Simulation summary

At the PBE level, sodium iridium oxide (Na2IrO3) (space group C2/m) (+2.25% uniaxial strain parallel to [100]) shows a lattice constant a of 5.664 Å, a lattice constant b of 9.493 Å, a lattice constant c of 5.623 Å, a density of 6.682 g/cm³, a mean distance to the nearest neighbour of 2.143 Å and a shortest distance from Ir to its first shell of neighbours of 2.057 Å. In the lab, Na2IrO3 (monoclinic honeycomb, C2/m) shows a = 5.427, b = 9.395, c = 5.614 Å (single crystal, x-ray diffraction, on the paper's own axes).
According to PBE, Ni3Ag3Al2 intermetallic (space group Pmm2) (-2% biaxial strain parallel to (001)) has a lattice constant a of 4.257 Å, a lattice constant b of 5.412 Å, a lattice constant c of 4.853 Å, a density of 8.223 g/cm³, a mean distance to the nearest neighbour of 2.610 Å and a shortest distance from Ni to its first shell of neighbours of 2.539 Å.
At the PBEsol level, Hf2O8SiSn (space group I-4m2) shows a lattice constant a of 6.681 Å, a lattice constant c of 6.361 Å, a density of 7.390 g/cm³ and a mean distance to the nearest neighbour of 1.839 Å.
According to PBE+D3(BJ), zirconium molybdenum oxide (ZrMo2O8) (space group P-3m1) (+0.75% biaxial strain parallel to (0001)) has a lattice constant a of 5.968 Å, a density of 3.901 g/cm³, a mean distance to the nearest neighbour of 1.793 Å, a shortest distance from Zr to its first shell of neighbours of 2.088 Å and a longest distance from Zr to its first shell of neighbours of 2.088 Å. Experiment gives unstrained ZrMo2O8 (monoclinic, C2/c) a density of 4.771 g/cm³ (powder, X-ray density, X-ray diffraction).